Calculated properties

crystal & symmetry & functional & energy of formation [eV/atom] & lab value \\
\hline
Rb3GaO3 & C2/m & DFT (r2SCAN) & -1.72 & - \\
BaHInSi & R3m & r2SCAN+rVV10 & -0.45 & - \\
CsH$_{6}$KSi$_{2}$ & R$\bar{3}$m & DFT (PBE) & -0.13 & - \\
LuOCl & P4/nmm & DFT (r2SCAN) & -3.32 & LuOCl (R-3m): formation enthalpy = -976.9 kJ/mol (powder, average of published experimental values) \\
RhSb$_{2}$ & P2$_{1}$/c & DFT (PBEsol) & -0.48 & - \\
I$_{2}$Sb$_{2}$SiZn$_{2}$ & P$\bar{4}$m2 & r2SCAN+D4 & -0.27 & - \\
AuBaSn & Pnma & DFT (r2SCAN) & -0.75 & - \\
CaNpO4 & C2/m & DFT (r2SCAN) & -3.23 & - \\
Ga$_{3}$GdPd$_{2}$ & P6/mmm & DFT (r2SCAN) & -0.77 & - \\
CsCuH$_{2}$S$_{2}$ & P2$_{1}$/c & r2SCAN+rVV10 & -0.53 & - \\
YZrNi2 & P21/m & DFT (r2SCAN) & -0.40 & - \\
NbSeS & P-3m1 & DFT (PBE) & -0.96 & - \\
HfPd2 & I4/mmm & DFT (r2SCAN) & -0.82 & - \\
AsNThZn & R$\bar{3}$m & HSE06+D3 & -1.25 & - \\
LaZnSn & P63/mmc & DFT (PBEsol) & -0.64 & - \\
O$_{5}$SnTe & C222$_{1}$ & DFT (r2SCAN) & -1.28 & - \\
F$_{6}$ScTl & R$\bar{3}$ & r2SCAN+rVV10 & -3.13 & - \\
Ca3PI3 & Pm-3m & r2SCAN+rVV10 & -1.64 & - \\
NpSiTe & P21/m & DFT (r2SCAN) & -0.77 & - \\
AlBe$_{2}$ & Fd$\bar{3}$m & DFT (r2SCAN) & 0.07 & - \\
InO$_{4}$Pa & P4/mmm & DFT (r2SCAN) & -2.97 & - \\
Cu$_{2}$I$_{3}$Li & P3m1 & r2SCAN+rVV10 & -0.55 & - \\
CaO$_{6}$SnSr$_{3}$ & R$\bar{3}$c & DFT (r2SCAN) & -2.81 & - \\
RbLiIn2O4 & R-3m & DFT (r2SCAN) & -1.82 & - \\
InO$_{4}$Rb$_{2}$Sc & C2/m & DFT (r2SCAN) & -2.31 & - \\
AsGe$_{7}$PbPd & P3m1 & r2SCAN+rVV10 & 0.03 & - \\
BiO$_{5}$PPb & C2/m & DFT (r2SCAN) & -1.91 & - \\
CN$_{2}$Sr$_{8}$Te$_{7}$ & R$\bar{3}$m & r2SCAN+rVV10 & -1.78 & - \\
O$_{3}$Rb$_{2}$Sn$_{2}$ & Cmcm & DFT (r2SCAN) & -1.57 & - \\
Ba$_{5}$Ni$_{3}$O$_{15}$Ti$_{2}$ & P$\bar{3}$m1 & r2SCAN+U & -2.46 & - \\
HgO$_{6}$Ta$_{2}$ & P$\bar{3}$1m & r2SCAN+rVV10 & -2.50 & - \\
MgNa$_{2}$S$_{2}$ & P3m1 & r2SCAN+rVV10 & -1.38 & - \\